| Formula | Symmetry | System | Functional | Remark | Result | measured |
|---|---|---|---|---|---|---|
| the aqueous reaction HF + In(OH)2(OInF2(H2O))(H2O) → InF3(H2O) + In(OH)3(H2O) | - | undissociated molecules at 1 mol/L in pure water, no explicit solvent | LC-ωPBE-D3(BJ)/SMD//B3LYP-D4 | checked against only a few measurements; the continuum hydrates HF too weakly | Gibbs energy of reaction at 25 °C 8.3 kJ/mol | - |
| third transition state in the aqueous cleavage of the Si-C bond of SiF3-CH(SiH3)2 (a cluster model of SiC or SiCO) by OH⁻ | - | 3 further explicit waters, etchant at 1 mol/L, associative path; at this point: 4 H transfers | B3LYP-D4/C-PCM | - | Si-C distance (bond to the leaving group) 3.780 Å; magnitude of the imaginary frequency 403 cm-1 | - |
| elementary step CH2CNCH2* + * → CH2CN* + CH2* on Cu(111) | - | - | optB88-vdW//rev-vdW-DF2 | not checked against measurements | reaction energy (each species adsorbed separately) 0.67 eV | - |
| polar orthorhombic (space group No. 29) ZrO2 co-substituted with Al (3.12% of cation sites) and Y (3.12% of cation sites) plus compensating O-site vacancies (1.56% of O sites) | - | σ = 0, one Zr30AlYO63 SQS supercell, coherent polarization reversal with polar/spacer layer exchange | r2SCAN+rVV10 | this method missed its lab check; real films switch at far lower fields | intrinsic coercive field from the path's steepest slope (forward) 6.7 MV/cm; intrinsic coercive field from the path's steepest slope (backward) 4.8 MV/cm | - |
| surface-hydroxylated anatase TiO2(001) (4.7 OH_t/nm²) | - | adsorbed product of the step O-H* + MoO2Cl2 → O-MoO2Cl* + HCl, adsorbate coverage of 0.78 per nm² | r2SCAN on r2SCAN+rVV10 geometries | the real surface's full reconstruction is left out; the product may have lower forms | shift of the vacuum level by the adsorbate (relative to the adsorbate-free surface) 0.19 eV | - |
| Pd5CdAs | #123 | DFT-r2SCAN optimised crystal structure | HSE06 + Boltzmann transport with a constant mean free path | the same calculation in r2SCAN missed its lab check | apparent carrier density from the size of the mean Hall coefficient at 295 K 2.43 ×10²² cm⁻³; Hall mobility at 295 K per nm of mean free path 1.62 cm²/(V s) | - |
| (Sc, W) co-doped anatase TiO2 (2 Sc_Ti + 1 W_Ti in 8 f.u.) | - | minimum-energy arrangement among those tried, cell and ions relaxed to zero stress, Cm, a ≤ b along the undistorted anatase axes, single-domain state, fixed cell, 0 K | DFT-LDA | the same calculation in r2SCAN+rVV10 missed its lab check; functionals disagree over twofold along one direction; functionals disagree on whether it's polar; the cell is polar, so this may be a frozen ferroelectric's response | mean static permittivity 52.5; static permittivity along a 81.5; static permittivity along b 55.6; static permittivity along c 20.4 | - |
| Heusler ScPt2Sn | - | DFT-r2SCAN optimised crystal structure | r2SCAN + spin-orbit coupling + Boltzmann transport with a constant mean free path | the same calculation in r2SCAN missed its lab check; the lattice has imaginary phonons at 295 K in one or more functionals | ordinary weak-field Hall coefficient at 295 K (negative if electron-like) 0.067 ×10⁻¹⁰ m³/C | - |
| clean Mo(110) surface | - | C atom (in C2H6N; bonded to 3 H and N; one of 2 alike) of the adsorbed product of the step SiMe3(NMe2) → SiMe3* + NMe2*, adsorbate coverage of 0.89 per nm² | PBEsol ΔSCF on r2SCAN+rVV10 geometries | not checked against measurements; the product may have lower forms | core-level C 1s binding-energy shift (relative to C bonded to 3 H and N in gaseous SiMe3(NMe2), after adding the adsorbate-free surface's work function) -1.09 eV | - |
| OH⁻-mediated Si–Si scission of SiH(GeH3)(SiH3)-SiH3 (a cluster representing SiGe) in aqueous medium | - | 3 additional explicit H₂O, etchant at 1 mol L⁻¹, associative reaction path | LC-ωPBE-D3(BJ)/SMD//B3LYP-D4 | this method missed its lab check; the change with temperature is unreliable | log10 of the Eyring rate per bond in s⁻¹ (80 °C, 1 mol/L of etchant) -0.5 | - |
| aqueous ligand substitution [TeO(OH)5]⁻ + H4SiO4 → [TeO(H3SiO4)(OH)4]⁻ + H2O | - | ligand, in any protonation state: silicate | r2SCAN-D4/SMD//B3LYP-D4 with no outer waters | not checked against measurements, and ωB97M-V/SMD's mean absolute error on binding constants is 8.1 log units | log10 of the equilibrium constant at 25 °C 2.8 | - |
| one H substituting for O in amorphous In-Ga-Zn oxide (In:Ga:Zn = 1:2:1) | - | per-site values, averaged | DD-PBE0 | a learned potential made the glass; not checked against measurements | reaction energy per H of filling the vacancy from H2 gas (negative if favourable) (charge 0 when empty and +1 when filled, Fermi level at the conduction band minimum) 0.12 eV; reaction energy per H of filling the vacancy from H2 gas (negative if favourable) (charge +2 when empty and +1 when filled, Fermi level at the conduction band minimum) -1.20 eV | - |
| gas-phase ion-pair dissociation e⁻ + CH3CCl3 → CCl3CH2⁺ (rearranged) + H⁻ + e⁻ | - | parent molecule: 1,1,1-trichloroethane | B2GP-PLYP-D3(BJ)//ωB97X-D3(BJ) | not checked against measurements | thermochemical threshold energy at 0 K 11.38 eV | - |
| RuO(OH)* + H* → RuO* + H2O* on Ru(10-11) | - | - | RPBE//rev-vdW-DF2 | the saddle is only one stage's, and another may be higher; DFT didn't follow the whole path | activation barrier from the separately adsorbed reactants 1.09 eV | - |
| Heusler Cu2TiIn | Fm-3m | - | r2SCAN meta-GGA | - | lattice constant a 6.199 Å | a = 6.228 Å (X-ray diffraction) |
| α-cristobalite SiO2(101) with single silanols (one OH per surface Si) at 4.9 per nm² | - | reaction O-Hf(OMe)3* + H2S → O-Hf(OMe)2(SH)* + MeOH (co-reactant's ligand exchange; following O-H* + Hf(OMe)4 → O-Hf(OMe)3* + MeOH; the grafted Hf is bonded to one O and one OH of the surface), slab model with a 1.63 nm² lateral cell | transition-state theory on ωB97M-V//r2SCAN+rVV10 | r2SCAN+rVV10 missed its lab check on barriers; the products lie above the transition state | log10 of the rate of crossing the barrier in s⁻¹ (from the gas at 1 Torr, per free site, 100 °C) 2.8; log10 of the rate of crossing the barrier in s⁻¹ (from the gas at 1 Torr, per free site, 200 °C) 2.6; log10 of the rate of crossing the barrier in s⁻¹ (from the gas at 1 Torr, per free site, 300 °C) 2.5; log10 of the rate of crossing the barrier in s⁻¹ (from the gas at 1 Torr, per free site, 400 °C) 2.4; log10 of the rate constant of crossing the barrier in s⁻¹ (from the adsorbed state, 100 °C) 7.5; log10 of the rate constant of crossing the barrier in s⁻¹ (from the adsorbed state, 200 °C) 8.3 | - |
| HfO2 in the polar orthorhombic Pca2₁ phase with Al on 12.5% of the cation sublattice, layered by filling adjacent cation planes ⊥ b in turn, and charge-compensating vacancies on 3.12% of O sites | - | unstrained Hf28Al4O62 supercell | r2SCAN meta-GGA | - | mean static permittivity (at fixed strain) 22.7; static permittivity along the long axis a (at fixed strain) 21.3; static permittivity along b (at fixed strain) 21.2; static permittivity along the polar axis c (at fixed strain) 25.4 | - |
| B4C | #8 | P_i center | DD-RSH-CAM | a lower state may be missing; this method missed its lab check | transition level above valence band (+3/+2) 0.79 eV; transition level below conduction band (+3/+2) 3.23 eV; transition level above valence band (0/-1) 2.04 eV; transition level below conduction band (0/-1) 1.97 eV; transition level above valence band (-1/-3) 3.57 eV; transition level below conduction band (-1/-3) 0.44 eV | - |
| gas-phase reaction AlMeCl2 + H2O → AlMeCl(OH) + HCl | - | - | PBE0-D3(BJ)//ωB97M-V | not checked against measurements; the saddle lies below the separated products; the reactants first form a complex; the barrier from the reactants' complex may be much higher | activation enthalpy at 298 K (one step, from separated reactants) -14.6 kJ/mol | - |
| gaseous PH(SMe) | - | name: hydrido(methanethiolato)phosphorus | ωB97M-V//ωB97X-D3(BJ) | not checked against measurements | adiabatic ionization energy 7.56 eV | - |
| β-Si3N4 | #176 | O_N-O_N complex, charge 0, on the N site with 3 Si at 1.73 to 1.74 Å, atom: O with 2 Si at 1.61 to 1.62 Å, part of the defect | r2SCAN ΔSCF | such values missed their lab check | core-level O 1s binding-energy shift (relative to O on N's site at charge +1) -2.60 eV; initial-state part of the O 1s shift (relative to O on N's site at charge +1) -2.80 eV; final-state (screening) part of the O 1s shift (relative to O on N's site at charge +1) 0.20 eV | - |
| gas-phase reaction Al(C2H5)2Cp → AlCp + CH3CH2CH2CH3 | - | - | optB88-vdW//PBE0-D3(BJ) | not checked against measurements | reaction enthalpy at 298 K 11.4 kJ/mol | - |
| an isolated pair of neutral Fe and Rh atoms | - | lowest electronic state found, relative to the separate atoms | scalar-relativistic Hartree-Fock | not checked against measurements | interaction energy (2 Å apart) 2.014 eV | - |
| cubic SrTiO3 | - | W_Ti center | DD-RSH-CAM | - | distance from the W atom to its nearest neighbour, O (charge +2) 1.90 Å; displacement of the W atom from the lattice site (charge +2) 0.00 Å; distance from the W atom to its nearest neighbour, O (charge +1) 1.89 Å; displacement of the W atom from the lattice site (charge +1) 0.00 Å; distance from the W atom to its nearest neighbour, O (charge 0) 1.97 Å; displacement of the W atom from the lattice site (charge 0) 0.00 Å | - |
| gaseous ZrCl4(PH3) | - | name: tetrachloro(phosphine)zirconium | ωB97X-D3(BJ) | - | Hirshfeld charge on the Zr atom 0.53 e; least positive Hirshfeld charge on one Cl atom -0.20 e; most positive Hirshfeld charge on one Cl atom -0.19 e; Hirshfeld charge on the phosphine ligand 0.23 e | - |
| an extra Hf atom in amorphous WN | - | relaxed from the largest voids, mean over sites | r2SCAN meta-GGA | this method missed its lab check; a learned potential made the glass; other atoms move most in some hops; the glass settled further at some sites; some hops don't start from their lowest state; single hops understate the barrier to diffusion | barrier of the easiest single hop 1.57 eV; solution energy at the easiest hop's saddle (against bulk Hf) -0.62 eV | - |
| the reaction Ti(HBr)(NH)Br3* → Ti(NH)Br3* + HBr* on N/Ti-terminated TiN(100) | - | - | rev-vdW-DF2 | this method missed its lab check; freeing the products takes more than this barrier; a reactant or product has no intact minimum | activation barrier from the adsorbed reactant 0.09 eV | - |
| In-Ga-O in the amorphous phase (In:Ga at. ratio 1:1) | - | In atom (bonded to 5 O; to 6 O without the defect; 2.39 Å from the defect) at an O vacancy (charge +2; the missing O was bonded to 2 In and 1 Ga; nearest metals In at 2.2 Å, In at 2.4 Å, Ga at 2.8 Å, Ga at 3.1 Å and Ga at 3.4 Å) | r2SCAN meta-GGA | not checked against measurements; a learned potential made the glass; includes a lasting rearrangement of the glass; without the cell's charged background, about 0.2 eV higher per unit of positive charge; with the core hole its sign may differ | initial-state In 1s binding-energy shift (relative to its element's mean in the defect-free film) 0.57 eV; initial-state In 1s binding-energy shift (relative to the same atom without the defect) 0.62 eV | - |
| OH-covered a-InGaZnO4 with 6.9 OH nm⁻² | - | reaction O-AlEt2* + H2O → O-AlEt(OH)* + C2H6 (co-reactant's ligand exchange; following O-H* + AlEt3 → O-AlEt2* + C2H6; the grafted Al is bonded to one O and one OH of the surface), slab model with a 1.16 nm² lateral cell | RPBE//r2SCAN+rVV10 | r2SCAN+rVV10 missed its lab check on barriers; one patch of a glass that a learned potential made; the reference surface relaxed to a lower form | activation barrier (from the adsorbed state) 0.85 eV; transition-state energy (relative to the separated reactants) 0.70 eV; reverse barrier (from the adsorbed products) 1.15 eV | - |
| SiF2* → SiF* + F* on the Si-terminated NbSi2(10-12) surface | - | - | harmonic transition-state theory on RPBE//rev-vdW-DF2 | - | log10 of the forward rate constant in s⁻¹ (200 °C) 5.9; log10 of the forward rate constant in s⁻¹ (300 °C) 7.0; log10 of the forward rate constant in s⁻¹ (400 °C) 7.7; log10 of the backward rate constant in s⁻¹ (300 °C, per site at unit coverages) 6.1; log10 of the reaction probability per collision from the gas (300 °C) 0.0 | - |
| gas-phase dissociative ionization e⁻ + SiF(NMe2) → SiF + NMe2⁺ + 2 e⁻ | - | - | PBE0-D3(BJ)//ωB97X-D3(BJ) | not checked against measurements; a ground state's spin is unsure; the ion is taken intact, though it has a lower isomer | thermochemical threshold energy at 0 K 12.72 eV | - |
| decomposition of adsorbed Ru(cyclo[C(CHCH3)CHCHCHCH]) to an adsorbed ruthenium atom and adsorbed cyclo[C(CHCH3)CHCHCHCH] on the aluminum-terminated (100) surface of RuAl | - | - | rev-vdW-DF2 | this method puts whole depositions too far uphill | reaction energy (each species adsorbed separately) 0.58 eV | - |